crystal & space group & case & theory & remark & result & measured \\
\hline
NaBiSeTe & P3m1 & - & GW (G₀W₀@PBE) & - & calculated band gap 1.14 eV & - \\
Si3H & - & sheet, +2% biaxial strain in its plane & LDA & - & strain-induced change in total energy 7.923 meV per atom; average in-plane stress σ$_{2D}$ (+ tensile, − compressive) 4.135 N/m & - \\
Cu$_{2}$AlGaS$_{4}$ & I$\bar{4}$ & -2% biaxial strain in the (001) plane & PET-OMAD-S (machine-learned potential) & - & strain-induced change in total energy 4.159 meV per atom; mean biaxial stress (tension positive) -1.858 GPa & - \\
Au$_{2}$AsPO$_{8}$ & C2 & +0.5% biaxial strain in the (001) plane & PBEsol & - & calculated lowest direct bandgap 1.692 eV & - \\
TaW2Mo3C6 & P3m1 & -0.75% biaxial strain in the (0001) plane & PBE & - & volume per atom 10.5 A^3/atom & - \\
LuBiAl$_{2}$O$_{6}$ & P4/mmm & - & PBE & without LO-TO splitting & highest optical phonon frequency at Γ 777 1/cm & - \\
Sr$_{2}$BiTaO$_{6}$ & Pmm2 & - & HSE06 & - & calculated band gap 2.71 eV & - \\
MnAu$_{4}$ & I4/m & - & PBE & - & volume per atom 17.3 A^3/atom & - \\
ZnO & P4$_{2}$/mnm & - & PBE & - & volume per atom 13.0 A^3/atom & ZnO (P63mc): volume = 11.90 Å³/atom (293 K, diffraction) \\
In$_{2}$PAs & Cm & - & PET-OMat-S (machine-learned potential) & - & volume per atom 28.0 A^3/atom & - \\
rock-salt MnTe & Fm-3m & on the lattice of CrTe & PBE & - & bulk modulus 44 GPa & unstrained MnTe (P63/mmc): bulk modulus = 54 GPa \\
LiEu2Ge2 & P4/mbm & - & PBE+U & - & maximum local spin moment 6.750 Bohr magnetons & - \\
K2Y2S3O & Pm & - & MS2 & - & m$_{h}$* (harmonic average over directions) 0.722 m_0 & - \\
ScInN2 & P4/mmm & +3% uniaxial strain along [001] & r2SCAN & - & lowest Γ-point phonon frequency excluding acoustic modes (imaginary reported as negative) 131.3 1/cm & - \\
AgAl3 & C2/m & - & WC & doubtful: the k-mesh, or the interpolation on it, may be too coarse & density of states within about 0.2 eV of the Fermi energy 0.324 states/eV per atom & - \\
BaAg2PAs & I4mm & - & PBEsol & - & volume per atom 21.6 A^3/atom & - \\
Mg$_{2}$Cd$_{2}$Se$_{3}$Te & P3m1 & - & r2SCAN & - & formation energy -1.01 eV atom⁻¹ & - \\
TiSnS$_{2}$Se$_{2}$ & - & two-dimensional structure, -0.5% biaxial strain in its plane & PBE & - & work function Φ 5.73 eV & - \\
Mg3CTe & Pm-3m & +1.6% biaxial strain in the (001) plane & PBE & - & volume per atom 18.6 A^3/atom & - \\
TaTiAl2 & I4/mmm & - & PBEsol & - & density of states within about 0.2 eV of the Fermi energy 0.636 states/eV per atom; ⟨v$_{F}$⟩ 3.926 10⁵ m/s & - \\
BiScO3 & P4mm & at 4 GPa & PBEsol & - & volume per atom 13.7 A^3/atom & BiScO3 (C2) at ambient pressure: volume = 13.73 Å³/atom (diffraction) \\
CuFePt$_{2}$F$_{12}$ & P$\bar{1}$ & - & PBEsol & - & maximum local spin moment 3.886 Bohr magnetons & - \\
Zn$_{2}$SnGeO$_{6}$ & R3 & - & PBE+D3 & doubtful: it includes the strain energy of another functional's geometry & formation energy -1.58 eV atom⁻¹ & - \\
HfZrS4 & - & sheet & r2SCAN+rVV10 & - & E$_{vac}$ − E$_{VBM}$ 6.77 eV & - \\
RbPb$_{2}$I$_{5}$ & I4/mcm & at 6 GPa & PBE0@PBE & - & calculated band gap 2.81 eV & - \\
ZrVN$_{2}$ & P4/mmm & on the lattice of ZrTiN2 & MACE-MPA-0 (machine-learned potential) & - & G$_{H}$ 93.61 GPa; VRH Young's modulus 241.2 GPa; elastic tensor component C$_{11}$ 326.0 GPa; elastic tensor component C$_{12}$ 122.5 GPa; elastic tensor component C$_{13}$ 117.8 GPa; elastic tensor component C$_{33}$ 339.6 GPa & - \\
CdCoSe$_{2}$ & R3m & - & PET-OMat-S (machine-learned potential) & - & volume per atom 25.3 A^3/atom & - \\
Al$_{3}$V$_{3}$N$_{8}$ & P$\bar{6}$ & - & PET-OMat-S (machine-learned potential) & - & formation energy -0.91 eV atom⁻¹ & - \\
Ca$_{3}$SnCl$_{8}$ & P3m1 & - & rev-vdW-DF2 & - & volume per atom 28.0 A^3/atom & - \\
WTiSi$_{2}$ & Pmc2$_{1}$ & - & PBEsol & - & volume per atom 14.2 A^3/atom & - \\
WMoSe4 & - & sheet, +1.5% uniaxial strain along a shortest lattice vector & PBEsol & - & in-plane strain perpendicular to the loading direction -0.290 % & - \\
Pt2Si & P63/mmc & at 12 GPa & PBEsol & - & density of states within about 0.2 eV of the Fermi energy 0.475 states/eV per atom & - \\